Calculated properties

[optB86b-vdW] MnNiSn (No. 216), (110) slab, 10.2 Å thick film: DOS near E_F (about ±0.2 eV) = 0.560 states/eV per atom, largest local spin magnetic moment μ_spin = 3.783 Bohr magnetons
[DFT-HSE06] α-PbO2 (Pbcn), Zn substituting for Pb, 1 in 8 (remark: doubtful: it includes the strain energy of another functional's geometry): substitution energy E_sub = 3.1 eV
[PET-OMAD-S (machine-learned potential)] AgAl5GaSr (No. 99): isotropic aggregate V_S = 2.735 km/s, Debye temperature (elastic) = 334.4 K
[DFT-HSE06] Cu2GeTe4Tl2 (No. 42), (110) slab, 4.1 Å thick film: ionisation energy = 5.4 eV
[PET-OMat-S (machine-learned potential)] PtAg2Cu3 (R3m), (11-20) surface, 5.4 Å film: E_surf = 1.3 J m-2
[SCAN] Al3CuIrNiY3 (No. 174) (remark: doubtful: it includes the strain energy of another functional's geometry): E_mix (ref. Y3IrNi2Al3 and Y3IrCu2Al3, both P-62m) = -6.109 meV/atom
[DFT-r2SCAN] As2Ga4PSb (No. 6), neutral Ga vacancy (VGa) (next to 3 As and 1 Sb), supercell size: 32 atoms: calculated energy gap between occupied and unoccupied states = 0.000 eV
[DFT-r2SCAN] O5S2Sm2Ti2 (No. 139): mean atomic volume = 15 Å³/atom; vs experiment: volume = 15.22 Å³/atom (diffraction)
[DFT-PBEsol] Ni4Pd4Pt (No. 139), Au-for-Ni substitution (AuNi), 1/12 substitution: DOS near E_F (about ±0.4 eV) = 1.469 states/eV per atom, near-E_F spin polarization = -49.79 %, total spin magnetic moment of the cell = 13.12 Bohr magnetons, largest local spin magnetic moment μ_spin = 0.828 Bohr magnetons
[DFT-r2SCAN] FeMnSi2 (No. 123), neutral Si-on-Fe antisite (SiFe), supercell size: 32 atoms: avg. 1NN radial relaxation around the defect (+ outward, − inward) = 0.114 Å, largest atomic shift in the host crystal = 0.118 Å
[SOGGA] RhCu2Al4 (Cmmm), Mn substituting for Cu, 1 in 8: DOS near E_F (about ±0.4 eV) = 0.319 states/eV per atom
[DFT-r2SCAN] Sb4Te3 (No. 166), Na-for-Sb substitution (NaSb) (6-fold site), 1/16 substitution: lattice constant a = 4.311 Å, c lattice constant = 42.33 Å, average nearest-neighbor distance at the 6-coordinate dopant site = 3.131 Å, volumetric strain based on volume per atom = -2.722 %
[DFT-r2SCAN] cubic O3Re, Br-for-O substitution (BrO), 1/24 substitution: DOS near E_F (about ±0.4 eV) = 0.250 states/eV per atom
[DFT-r2SCAN] BaCuScSe3 (No. 63), I-for-Se substitution (ISe) (4-fold site), 1/18 substitution: lattice constant a = 4.069 Å, cell parameter along the b axis = 14.06 Å, c lattice constant = 10.35 Å, average nearest-neighbor distance at the 4-coordinate dopant site = 2.873 Å, volumetric strain based on volume per atom = 2.102 %
[AM05] NaLaTiO4 (P4/nmm), (100) surface, 3.7 Å film (remark: doubtful: it includes the strain energy of another functional's geometry): E_surf = 0.7 J m-2
[DFT-r2SCAN] F5Li2Mn (No. 15), neutral Mn vacancy (VMn), supercell size: 32 atoms: total spin magnetic moment of the cell = 3 Bohr magnetons, largest local spin magnetic moment μ_spin = 2.534 Bohr magnetons
[r²SCAN+SOC] GaRh3 (No. 221), (111) slab, 6.6 Å thick film: E_surf = 1.6 J m-2
[PET-OMat-S (machine-learned potential)] UPtSn (P-62m), (10-10) surface, 6.3 Å film: E_surf = 1.1 J m-2
[DFT-r2SCAN] NbO3Sr (No. 166): mean atomic volume = 13 Å³/atom; vs experiment: NbO3Sr (Pnma): volume = 13.07 Å³/atom (diffraction)
[DFT-PBEsol] GdO3Sc (No. 11): magnetic moment per atom = 1.4 μ_B/atom
[HISS] BiLuO6Sr2 (No. 12): calculated widest band gap in the vicinity of the Fermi level = 4.293 eV, calculated energy gap between occupied and unoccupied states = 4.293 eV
[DFT-r2SCAN] CoCu3Sc4 (No. 123), (110) slab, 11.2 Å thick film: DOS near E_F (about ±0.2 eV) = 0.736 states/eV per atom, near-E_F spin polarization = 3.64 %, largest local spin magnetic moment μ_spin = 1.387 Bohr magnetons
[DFT-PBEsol] monoclinic CoGe: DOS near E_F (about ±0.4 eV) = 0.683 states/eV per atom
[rMS-RPBEl] Al2CuMgPd2Y3 (No. 38) (remark: doubtful: it includes the strain energy of another functional's geometry): ΔH_f = -0.7 eV/atom
[PBEsol+DMFT] Ga2NiRh3 (No. 123): calculated VBM–CBM gap = 0.0 eV
[DFT (LDA)] MgS3Te2Zn4 (No. 160), (11-20) slab, 4.0 Å thick film (remark: doubtful: it includes the strain energy of another functional's geometry): E_surf = 0.4 J m-2
[DFT-PBEsol] B3CoFeNi (No. 6), neutral Co vacancy (VCo) (site 1 of 2), supercell size: 48 atoms (remark: doubtful): DOS near E_F (about ±0.4 eV) = 0.476 states/eV per atom, near-E_F spin polarization = -4.41 %, total spin magnetic moment of the cell = 0.722 Bohr magnetons, largest local spin magnetic moment μ_spin = 0.931 Bohr magnetons
[DFT-HSE06] In2PSb (No. 11), (001) slab, 10.8 Å thick film (remark: doubtful: it includes the strain energy of another functional's geometry): E_surf = 0.2 J m-2
[AM05] Ag3Sn (I4/mmm), Zn substituting for Ag (site 1 of 2), 1 in 24: DOS near E_F (about ±0.4 eV) = 0.315 states/eV per atom
[DFT-HSE06] Y3Sn7 (Cmmm), (010) surface, 13.1 Å film: DOS near E_F (about ±0.2 eV) = 0.558 states/eV per atom
[r²SCAN-L] Au2NbZn3 (No. 123), neutral Nb vacancy (VNb), supercell size: 24 atoms: DOS near E_F (about ±0.4 eV) = 0.465 states/eV per atom
[DFT (LDA)] PdPt2Se6 (No. 162): calculated VBM–CBM gap = 0.0 eV